Simulation summary

| formula | space group | case | functional | remark | result | observed |
|---|---|---|---|---|---|---|
| CsMn2P2 | I4/mmm, #139 | -2.25% isotropic strain within the (110) plane | r2SCAN | - | density of states within about 0.2 eV of the Fermi energy 0.549 states/eV per atom; spin polarization P close to the Fermi level -26.95 %; highest spin magnetic moment among all atomic sites 2.232 μ_B | unstrained CsMn2P2 (I4/mmm): ordered moment = 2.94 μB (for Mn, 3.5 K, neutron powder diffraction) |
| L12 PdCu3 | - | +2% equibiaxial strain in (111), other strain components zero | r2SCAN+SOC | - | density of states within about 0.2 eV of the Fermi energy 0.346 states/eV per atom; ⟨vF⟩ 6.828 10⁵ m/s; strain energy 11.34 meV atom⁻¹; average in-plane stress (tensile positive) 6.862 GPa | - |
| β-tungsten monoboride | - | uniaxial strain ∥ [001]: +1.5%, transverse dimensions constant | PBE | - | density of states within about 0.2 eV of the Fermi energy 0.408 states/eV per atom; ⟨vF⟩ 6.500 10⁵ m/s; strain energy 3.744 meV atom⁻¹; uniaxial stress σ (positive in tension) 7.811 GPa | - |
| gray tin (tin) | - | - | RPBE | - | density of states within about 0.2 eV of the Fermi energy 0.089 states/eV per atom | - |
| WMoP2Br2 | P-6m2, #187 | - | vdW-DF-cx | - | density of states within about 0.2 eV of the Fermi energy 0.990 states/eV per atom | - |
| Ta2Nb3As5 | C2/m, #12 | P = 9 GPa | WC | - | density of states within about 0.2 eV of the Fermi energy 0.573 states/eV per atom | - |
| Hf2ZrTiSi4 | Pm, #6 | +1.5% shear, axes [010] and [001] | r2SCAN | - | density of states within about 0.2 eV of the Fermi energy 0.235 states/eV per atom | - |
| NiTi2S2Se2 | Cm, #8 | uniaxial strain ∥ [100]: -3%, transverse dimensions constant | PBE | - | density of states within about 0.2 eV of the Fermi energy 0.373 states/eV per atom | - |
| hcp ruthenium | - | +0.75% isotropic strain within the (10-10) plane | LDA | - | density of states within about 0.2 eV of the Fermi energy 0.828 states/eV per atom; ⟨vF⟩ 6.374 10⁵ m/s | - |
| W3Mo4 | Fmmm, #69 | +1.6% equibiaxial strain in (001), other strain components zero | PBE | - | density of states within about 0.2 eV of the Fermi energy 0.578 states/eV per atom; strain energy 15.17 meV atom⁻¹; average in-plane stress (tensile positive) 9.466 GPa | - |
| BaZrIn6 | P4/mmm, #123 | - | PBE | - | density of states within about 0.2 eV of the Fermi energy 0.537 states/eV per atom | - |
| FeCuBC | Amm2, #38 | - | r2SCAN | not the ground state | density of states within about 0.2 eV of the Fermi energy 0.445 states/eV per atom; ⟨vF⟩ 2.640 10⁵ m/s; spin polarization P close to the Fermi level -29.88 %; highest spin magnetic moment among all atomic sites 2.072 μ_B | - |
| LuYOsCu | F-43m, #216 | - | PBE | - | density of states within about 0.2 eV of the Fermi energy 0.556 states/eV per atom; ⟨vF⟩ 5.491 10⁵ m/s | - |
| TiNiSi4 | P4/mmm, #123 | in the unit cell of CoNiSi4 | PBE | - | density of states within about 0.2 eV of the Fermi energy 0.378 states/eV per atom | - |
| CoAg3 | R-3m | - | TPSS | - | density of states within about 0.2 eV of the Fermi energy 0.591 states/eV per atom; ⟨vF⟩ 5.041 10⁵ m/s; spin polarization P close to the Fermi level -53.35 %; highest spin magnetic moment among all atomic sites 1.897 μ_B | - |
| CuSnO2 | - | 2D slab, uniaxial strain of -1% parallel to the shortest primitive vector | PBE+D3(BJ)+U | doubtful | density of states within about 0.2 eV of the Fermi energy 0.235 states/eV per atom | - |